Calculated properties

## monoclinic Ag7PbP3S12 in P21/c, #14
vdW-DF-cx results
cell volume per atom: 21 Å^3/atom
measured: volume 21.37 Å³/atom (293 K, diffraction)